Calculated properties

## Zn₂GeO₄ [I-42d, tetragonal]
MACE-MPA-0 (machine-learned potential) results
V/N: 12.6 Å³/atom
measured: Zn2GeO4 (R-3): volume = 13.41 Å³/atom (diffraction)

## zirconium silicide (Zr₃Si) [Pm-3m, cubic]
HSE06 results
calculated E_g: 0.00 eV
measured: Zr3Si (Ti3P type, P42/n): band gap = 0 eV (a metal, no gap)